According to DFT (PBE), an isolated sheet of HfNbS4 (biaxial strain ε_∥ = -1%) has a N(E) within ~0.2 eV of E_F of 0.378 states/eV per atom, an elastic strain energy of 2.615 meV/atom and a mean in-plane 2D stress (positive = tensile) of -1.058 N/m. At the DFT (PBE) level, HfSi3C2Ge2 in P3m1 shows a N(E) within ~0.2 eV of E_F of 0.276 states/eV per atom. At the DFT (PBE) level, rocksalt VC shows a N(E) within ~0.2 eV of E_F of 0.565 states/eV per atom, a ⟨v_F⟩ of 4.658 10⁵ m/s, a polycrystalline shear modulus in the Voigt-Reuss-Hill approximation of 218.5 GPa, a VRH Young's modulus of 531.4 GPa, an elastic modulus C11 of 652.8 GPa and an elastic modulus C12 of 141.4 GPa. Experiment gives VC (Fm-3m) a shear modulus of 157 GPa (298 K) and a Young's modulus of 430 GPa (cubic). According to DFT (PBE), La2CdSn in Amm2 has a N(E) within ~0.2 eV of E_F of 1.339 states/eV per atom and a ⟨v_F⟩ of 1.799 10⁵ m/s. At the DFT (LDA) level, NiAs-type CrAs shows a N(E) within ~0.2 eV of E_F of 0.635 states/eV per atom, a ⟨v_F⟩ of 3.597 10⁵ m/s, a spin polarization around the Fermi energy of 22.53 % and a max. atomic spin moment m_s of 2.230 μB. Measurements on CrAs (orthorhombic MnP-type, Pnma) find an ordered moment of 1.7 μB (powder, for Cr, neutron diffraction). According to DFT (PBE), Au2PdPbO4 in I-4m2 has a N(E) within ~0.2 eV of E_F of 0.356 states/eV per atom. At the rev-vdW-DF2 level, Hf2NP in R-3m shows a N(E) within ~0.2 eV of E_F of 0.198 states/eV per atom and a ⟨v_F⟩ of 4.087 10⁵ m/s. According to DFT (PBEsol), an isolated sheet of NbSeTe has a N(E) within ~0.2 eV of E_F of 0.903 states/eV per atom. At the DFT (LDA) level, Pd2GeAl in C222 (on the lattice of Pd2GeSi) shows a N(E) within ~0.2 eV of E_F of 0.461 states/eV per atom and a ⟨v_F⟩ of 5.714 10⁵ m/s. At the DFT (LDA) level, In3GaN2As2 in Pmm2 shows a N(E) within ~0.2 eV of E_F of 0.208 states/eV per atom. At the DFT (PBE) level, B1 HoP (remark: not the ground state) shows a N(E) within ~0.2 eV of E_F of 8.264 states/eV per atom, a ⟨v_F⟩ of 0.297 10⁵ m/s, a spin polarization around the Fermi energy of -97.56 % and a max. atomic spin moment m_s of 3.787 μB. Experiment gives it an ordered moment of 8.8 μB (NaCl type, for Ho, low temperature, neutron diffraction). At the DFT (PBE) level, ordered GaAs0.5Sb0.5 in R3m (using the Ga2PSb cell parameters) shows a N(E) within ~0.2 eV of E_F of 0.020 states/eV per atom. According to DFT (PBE), In2Al2AsSb3 in Imm2 (pressure: 2 GPa) has a N(E) within ~0.2 eV of E_F of 0.490 states/eV per atom. According to DFT (r2SCAN), CoNiSn2 in Pmma has a N(E) within ~0.2 eV of E_F of 0.589 states/eV per atom, a spin polarization around the Fermi energy of -22.82 % and a max. atomic spin moment m_s of 1.272 μB. According to optB88-vdW, MgReSbBi in I4/mmm (at 2 GPa) has a N(E) within ~0.2 eV of E_F of 0.791 states/eV per atom. According to DFT (PBE), Ag3Au3Sn2 in R3m (using the Ag3Cu3Sn2 cell parameters) has a N(E) within ~0.2 eV of E_F of 0.245 states/eV per atom. According to DFT (r2SCAN), Bi2IrFeO6 in P4mm has a N(E) within ~0.2 eV of E_F of 0.289 states/eV per atom, a spin polarization around the Fermi energy of -74.86 % and a max. atomic spin moment m_s of 3.989 μB. According to DFT (PBEsol), TaVS5 in Pm (pressure: 3 GPa) has a N(E) within ~0.2 eV of E_F of 0.442 states/eV per atom. At the rSCAN level, In2NSb in Pmn2_1 (remark: doubtful) shows a N(E) within ~0.2 eV of E_F of 0.243 states/eV per atom. According to DFT (PBEsol), RuB2 in Pmmn has a N(E) within ~0.2 eV of E_F of 0.210 states/eV per atom. At the r2SCAN+rVV10 level, SbNiS3 in C2/m shows a N(E) within ~0.2 eV of E_F of 0.422 states/eV per atom. According to DFT (r2SCAN), CsKMoF6 in F-43m has a N(E) within ~0.2 eV of E_F of 0.822 states/eV per atom, a spin polarization around the Fermi energy of 100 % and a max. atomic spin moment m_s of 1.076 μB. At the DFT (PBEsol) level, Pt3In5Al in P3m1 (uniaxially strained by -0.5% along [0001]) shows a N(E) within ~0.2 eV of E_F of 0.380 states/eV per atom and a stress along the uniaxial loading direction (positive for tension) of -0.516 GPa. At the WC level, an isolated sheet of NbWTe3S shows a N(E) within ~0.2 eV of E_F of 0.737 states/eV per atom.